F6 Ni1 Sc1 [#148], at 1.5 GPa | PBEsol+DMFT | maximum PM-phase persistent d-shell moment 2.810 μB | max. d-shell μ_inst 2.840 μB
As1 Ca2 Na2 P1 [#115] | r2SCAN+D3(BJ) | mean electronic dielectric constant ε_∞ 5.525 | zero-frequency electronic refractive index (directional average) 2.350 | birefringence n_∥ − n_⊥ relative to the optic axis 0.001
Mg6GeO8 [Fm-3m], -1.5% biaxial strain in the (001) plane | r²SCAN | minimum optical phonon frequency ω_min at the Γ point (imaginary modes negative) 217.0 1/cm | mean κ_lat (T = 300 K) 18.02 W m⁻¹ K⁻¹ | κ_lat ⊥ c at 300 K 18.75 W m⁻¹ K⁻¹ | κ_ph ∥ c at 300 K 16.57 W m⁻¹ K⁻¹ | average κ_L at 300 K (isotopically pure) 18.62 W m⁻¹ K⁻¹
CaMgY4O8 [Amm2] | r²SCAN | formation enthalpy -3.49 eV atom⁻¹
Hg5 S2 Te3 [#44], on the lattice of Cd5S2Te3 | r2SCANh | calculated bandgap energy 0.00 eV
N2 Sc1 Zr1 [#123], -1.5% uniaxial strain along [110] | HSE06 | calculated bandgap energy 0.00 eV
Al1 Ba1 Ga1 [#129] | HISS | mean atomic volume 27.9 Å³ per atom
Ca3 Ge1 In2 [#65] | PBEsol | bulk modulus B_0 41 GPa
As1 Ca2 Cu2 Sb1 [#187], +2.4% biaxial strain in the (10-10) plane | HSE06 | mean atomic volume 22.7 Å³ per atom
Cl4 K1 O2 Rb1 Ru1 [#119] | vdW-DF-cx | harmonic mean of the directional hole effective masses 2.791 m_0
La1 Mg3 [#194] | PBEsol | mean atomic volume 26.6 Å³ per atom [observed: La1 Mg3 (Fm-3m): volume = 26.16 Å³/atom (diffraction)]
Au1 Ca1 Sn1 Zn2 [#107] | SG4 | DOS within ~0.2 eV of E_F 0.427 states/eV per atom
B3 N2 P1 [#155] | rev-vdW-DF2 | harmonic mean of the directional hole effective masses 0.884 m_0 | polycrystalline shear modulus in the Voigt-Reuss-Hill approximation 40.59 GPa | VRH-averaged elastic modulus E 98.76 GPa | second-order elastic constant C11 349.5 GPa | second-order elastic constant C12 31.47 GPa
Ga3 Ge1 Mg6 Si2 [#5], -0.8% biaxial strain in the (001) plane | PBEsol+D3(BJ) | DOS within ~0.4 eV of E_F 0.225 states/eV per atom
Al1 Cs1 Ga1 Rb1 S4 [#5] | HSE06+BSE | exciton binding energy (lowest direct state) 0.618 eV | 589 nm refractive index with excitonic contributions included 2.097
Al1 Ba1 Ga1 O4 [#1] | rev-vdW-DF2 (remark: doubtful: it includes the strain energy of another functional's geometry) | formation enthalpy -2.82 eV atom⁻¹